compound	space group	case	method	remark	result	experiment
MnFe2Ni	I4/mmm	+2% biaxial strain in the (001) plane	DFT-PBEsol	doubtful	cell volume per atom 11 A^3/atom	-
BaCuScSe3	P2_1/m	-	DFT-PBEsol	doubtful: the gap is so narrow that the bands may be inverted	harmonic average of the effective mass of holes over crystal directions 0.573 m0	-
TiHf3S5Se3	P3m1	-	rVV10	-	cell volume per atom 23 A^3/atom	-
GaAl4N5	I-4	-	DFT-HSE06	-	calculated bandgap energy 4.6 eV	-
TiNbMoSi6	P2	-	vdW-DF-cx	-	N(E) within ~0.2 eV of EF 0.331 states/eV per atom	-
rock-salt ZnTe	Fm-3m	-	PET-OMAD-S (machine-learned potential)	-	cell volume per atom 23 A^3/atom	ZnTe (F-43m): volume = 28.08 Å³/atom (diffraction)
LiMg2GaS4	I-42m	-	DFT-PBEsol	-	Debye temperature derived from elastic moduli 335.8 K	-
TiPtAuAg	I-4m2	-	DFT-r2SCAN	-	lowest zone-centre optic mode frequency (negative when imaginary) 88.64 cm-1	-
BeO2	Pa-3	-	DFT (LDA)	-	orientationally averaged electronic relative permittivity εr,∞ 3.809; mean long-wavelength refractive index 1.952; ne − no 0.000	-
RbBe2BO3F2	R32	-	DFT-HSE06	-	cell volume per atom 13 A^3/atom	volume = 12.53 Å³/atom (293 K, diffraction)
CaAg2S2	P-3m1	-	DFT (LDA)	-	elastic constant C13 56.30 GPa; elastic constant C33 114.3 GPa; elastic constant C44 34.77 GPa; Poisson's ratio νH in the Hill approximation 0.322; polycrystalline longitudinal elastic wave velocity vl 4.698 km s⁻¹; polycrystalline transverse sound velocity 2.410 km s⁻¹	-
L12 Pt3In	-	-	HISS	-	N(E) within ~0.2 eV of EF 0.545 states/eV per atom; Fermi velocity averaged over the Fermi surface 5.233 10⁵ m/s	-
ZnAl4P4S	R3m	on the lattice of ZnGa4P4S	DFT-r2SCAN	-	lowest zone-centre optic mode frequency (negative when imaginary) 63.79 cm-1	-
AlIn2P3	P6_322	-	PET-OMat-S (machine-learned potential)	-	enthalpy of formation 0.0 eV per atom	-
3R-NbS2	R3m	+1.5% shear strain between [11-20] and [0001]	r²SCAN+D3(BJ)	-	average nearest-neighbor distance ⟨dNN⟩ 2.470 angstrom; minimum distance from Nb to its nearest neighbors 2.469 angstrom; longest Nb–neighbour distance in the first coordination sphere 2.476 angstrom	-
yttrium sesquiselenide	P-3m1	-	DFT-PBEsol	without LO-TO splitting	maximum zone-center phonon frequency (no LO-TO splitting) 206 cm-1	-
YSc2InN4	Cmmm	+1% biaxial strain in the (001) plane	DFT-r2SCAN	without LO-TO splitting	maximum zone-center phonon frequency (no LO-TO splitting) 623 cm-1	-
caesium selenide	Fm-3m	on the lattice of Cs2S	DFT-HSE06	-	calculated minimum direct band gap 3.469 eV	-
lithium monoboride	P6_3/mmc	-	PBEsol+SOC	-	N(E) within ~0.2 eV of EF 0.159 states/eV per atom; Fermi velocity averaged over the Fermi surface 5.672 10⁵ m/s	-
Y2Au2SO3	Pm	-	DFT-r2SCAN	-	effective mass of electrons 0.73 m0	-
NS2	Im-3	-	DFT (LDA)	-	cell volume per atom 18 A^3/atom	-
RbGaPH	P3m1	-	DFT-r2SCAN	-	effective mass of electrons 0.16 m0	-
AgCu5	P4/mmm	-	DFT-HSE06	-	calculated bandgap energy 0.0 eV	-
LaAgMgGa4	P4/mmm	-	SOGGA	-	enthalpy of formation -0.3 eV per atom	-